First-principles data

compound & symmetry & case & method & remark & result & observed \\
\hline
Ta$_{2}$Ru & I4/mmm, tetragonal & - & rMS-RPBEl & - & density of states within about 0.2 eV of the Fermi energy 0.886 states/eV per atom; mean Fermi speed 3.859 10⁵ m/s & - \\
KRhF$_{6}$ & R-3, rhombohedral & at 10 GPa & DFT (PBEsol) & - & density of states within about 0.2 eV of the Fermi energy 0.680 states/eV per atom; spin polarization P close to the Fermi level -99.57 %; largest on-site spin moment 0.989 μB & - \\
MgAuZn$_{2}$Se$_{4}$ & I-42m, tetragonal & +2.4% biaxial strain in the (001) plane & rMGGAC & - & density of states within about 0.2 eV of the Fermi energy 0.715 states/eV per atom & - \\
CsCl-type rhodium aluminide & - & -3% biaxial strain in the (110) plane, other dimensions held & r²SCAN-L & - & density of states within about 0.2 eV of the Fermi energy 0.270 states/eV per atom; mean Fermi speed 5.653 10⁵ m/s; strain energy 40.45 meV/atom; avg. in-plane stress (+ = tension) -17.15 GPa & - \\
BaZnSi$_{3}$ & I4mm, tetragonal & - & r²SCAN+SOC & - & density of states within about 0.2 eV of the Fermi energy 0.296 states/eV per atom & - \\
B19 TiPd & Pmma & -1.2% biaxial strain in the (100) plane & HSE06 hybrid DFT & - & density of states within about 0.2 eV of the Fermi energy 0.798 states/eV per atom; mean Fermi speed 4.091 10⁵ m/s; strain energy 3.489 meV/atom; avg. in-plane stress (+ = tension) -2.824 GPa & - \\
Nb$_{4}$GaSi & I422, tetragonal & on the lattice of Zr4GaSi & optB86b-vdW & - & density of states within about 0.2 eV of the Fermi energy 0.821 states/eV per atom & - \\
BaAl$_{2}$AgGe & I4mm, tetragonal & - & DFT (PBEsol) & - & density of states within about 0.2 eV of the Fermi energy 0.269 states/eV per atom; polycrystalline shear modulus in the Voigt-Reuss-Hill approximation 37.44 GPa; polycrystalline Young's modulus (Hill) 93.79 GPa; elastic stiffness constant C$_{11}$ 97.03 GPa; elastic stiffness constant C$_{12}$ 46.85 GPa; elastic stiffness constant C$_{13}$ 45.87 GPa & - \\
Ta$_{2}$V$_{3}$Mn & R-3m, rhombohedral & on the lattice of Zr2V3Mn & DFT (PBEsol) & - & density of states within about 0.2 eV of the Fermi energy 0.493 states/eV per atom & - \\
MoNbV$_{4}$ & F-43m, cubic & - & MS2 & doubtful: the average over energy may be far from the value at the Fermi level itself, and can even change the other way & density of states within about 0.2 eV of the Fermi energy 0.538 states/eV per atom & - \\
ZrTaW$_{2}$Ge$_{2}$ & P4mm, tetragonal & - & DFT-LDA & - & density of states within about 0.2 eV of the Fermi energy 0.685 states/eV per atom & - \\
Ba$_{2}$Au$_{4}$ZnGaIn$_{2}$ & C222, orthorhombic & +2% biaxial strain in the (001) plane & optB88-vdW & doubtful & density of states within about 0.2 eV of the Fermi energy 0.546 states/eV per atom & - \\
CuMnAs & P4/nmm & -3% biaxial strain in the (001) plane & DFT (PBEsol) & not the ground state & density of states within about 0.2 eV of the Fermi energy 0.657 states/eV per atom; spin polarization P close to the Fermi level -16.86 %; largest on-site spin moment 2.408 μB; strain energy 12.67 meV/atom; avg. in-plane stress (+ = tension) -4.799 GPa & CuMnAs (tetragonal Cu2Sb type, P4/nmm): ordered moment = 3.6 μB (film, for Mn, 300 K, neutron diffraction) \\
Ga3NPAs & P3m1 & - & DFT (PBEsol) & - & density of states within about 0.2 eV of the Fermi energy 0.087 states/eV per atom; polycrystalline shear modulus in the Voigt-Reuss-Hill approximation 45.04 GPa; polycrystalline Young's modulus (Hill) 116.0 GPa; elastic stiffness constant C$_{11}$ 146.1 GPa; elastic stiffness constant C$_{12}$ 63.19 GPa; elastic stiffness constant C$_{13}$ 51.11 GPa & - \\
TaAgGa$_{2}$ & P4/mmm, tetragonal & - & rSCAN & - & density of states within about 0.2 eV of the Fermi energy 0.253 states/eV per atom & - \\
SrIn$_{4}$ & I4/mmm, tetragonal & on the lattice of KIn4 & DFT (PBEsol) & - & density of states within about 0.2 eV of the Fermi energy 0.349 states/eV per atom; Drude plasma energy ħω_p averaged over directions 4.622 eV; ab-plane unscreened plasma frequency 5.156 eV; unscreened plasma frequency along c 3.305 eV; directionally averaged resistivity–mean free path product 20.71 10⁻¹⁶ Ω m²; in-plane ρ$_{0}$ × λ (⊥ c) 17.41 10⁻¹⁶ Ω m² & - \\
MnCuZn$_{6}$ & P4/mmm, tetragonal & +2% biaxial strain in the (001) plane & PBEsol+SOC & - & density of states within about 0.2 eV of the Fermi energy 0.301 states/eV per atom; largest on-site spin moment 3.124 μB; largest orbital moment magnitude on any atom 0.012 μB & - \\
rhombohedral NaCO3 & R-3c & - & r2SCAN meta-GGA & doubtful: the average over energy may be far from the value at the Fermi level itself, and can even change the other way & density of states within about 0.2 eV of the Fermi energy 0.833 states/eV per atom & - \\
famatinite Cu$_{3}$SbS$_{4}$ & - & +2.4% biaxial strain in the (100) plane & WC & - & density of states within about 0.2 eV of the Fermi energy 0.225 states/eV per atom & - \\
A15 trimolybdenum silicide & Pm-3n, cubic & - & HISS & - & density of states within about 0.2 eV of the Fermi energy 0.342 states/eV per atom & - \\
Ga4AlAsSb4 & R3m & - & OFR2 & - & density of states within about 0.2 eV of the Fermi energy 0.035 states/eV per atom & - \\
Hf$_{2}$Ti$_{2}$CN$_{3}$ & Pmm2, orthorhombic & - & r2SCAN meta-GGA & - & density of states within about 0.2 eV of the Fermi energy 0.357 states/eV per atom & - \\
TaRh & P2$_{1}$/m, monoclinic & - & SCAN+rVV10 & - & density of states within about 0.2 eV of the Fermi energy 0.607 states/eV per atom; mean Fermi speed 4.876 10⁵ m/s & - \\
Zn$_{3}$SeC$_{3}$ & P-6m2, hexagonal & - & DFT-LDA & - & density of states within about 0.2 eV of the Fermi energy 0.319 states/eV per atom & - \\